crystal  space group  system  functional  remark  result  experiment
bcc Fe  Im-3m  +3% biaxial strain in the (110) plane, other dimensions held  LDA  -  DOS within ~0.2 eV of EF 0.992 states/eV per atom; average Fermi velocity 4.031 10⁵ m/s; spin polarisation near the Fermi level 42.70 %; maximum spin magnetic moment on a single atom 2.100 μ_B; MCA energy (positive for easy-axis anisotropy) -0.017 meV/atom; uniaxial magnetocrystalline anisotropy constant Ku (positive for easy axis) -0.249 MJ/m³  unstrained Fe (Im-3m): ordered moment 2.2 μB (for Fe, neutron scattering); unstrained Fe (α, Im-3m): magnetic anisotropy constant 0.048 MJ/m³
BaSrPdAg3Ga4  I212121  uniaxial strain ε = +3% along [001]  PET-MAD-S 1.6 (machine-learned potential)  -  volume 22 A^3/atom  -
SnZnSe2  -  freestanding sheet, both in-plane lattice constants changed by +1.2%  PBEsol+D3(BJ)  doubtful  electron affinity (EA) 4.1 eV  -
In2SnF4  I4/mmm  -  LDA  -  θD from elastic constants 223.3 K  -
NbOBrI2  C2/m  biaxial ε∥ = +0.5%, (010) plane  rev-vdW-DF2  -  volume 29 A^3/atom  -
Hf4VC2N3  I4mm  -  SevenNet-l3i5 (machine-learned potential)  -  second-order elastic constant C44 75.73 GPa; Poisson's ratio from the Hill-averaged bulk and shear moduli 0.303; polycrystalline longitudinal sound velocity 5.598 km/s; polycrystalline shear wave velocity 2.977 km/s; θD from elastic constants 435.8 K  -
TaMoSi3C5  P3m1  -  r²SCAN  -  E_form 0.0 eV/atom  -
MgCd3Zn2S6  P3m1  -  PBEsol  -  electron effective mass m* 0.16 m_0  -
dibarium nitride  R-3m  -  rev-vdW-DF2  -  DOS within ~0.2 eV of EF 0.595 states/eV per atom; average Fermi velocity 2.951 10⁵ m/s  -
La4AsPTe2  Pmm2  -  HSE06  -  computed band gap 0.0 eV  -
C10H10F6IN2P  C2/m  biaxial ε∥ = -1.5%, (100) plane  LDA  doubtful  electron effective mass m* 2.41 m_0  -
C6H8Cl2N2Ni  P2/c  -  r2SCAN+rVV10  -  volume 11 A^3/atom  -
Fe2CoAlC  P4/mmm  -  OFR2  -  magnetic moment 0.4 μ_B/atom  -
Pd7Ag4  C2/m  -  SevenNet-l3i5 (machine-learned potential)  -  bulk modulus B 138 GPa  -
carborundum  P3m1  biaxial ε∥ = -2%, (11-20) plane  PBEsol  -  lattice parameter a 3.039 Å; unit-cell parameter c 12.34 Å; D_calc 3.328 g/cc; mean NN distance 1.858 Å; distance from silicon to the closest atom in its first coordination shell 1.856 Å; d_max from Si to its first coordination shell 1.875 Å  unstrained SiC (phase not stated): density 3.16 g/cm³ (ceramic, 293 K, sintered)
GaCoF6  R-3  P = 7.5 GPa  r²SCAN  -  lattice parameter a 4.650 Å; unit-cell parameter c 13.15 Å; D_calc 4.907 g/cc; mean NN distance 1.882 Å; distance from cobalt to the closest atom in its first coordination shell 1.890 Å; d_max from Co to its first coordination shell 1.890 Å  -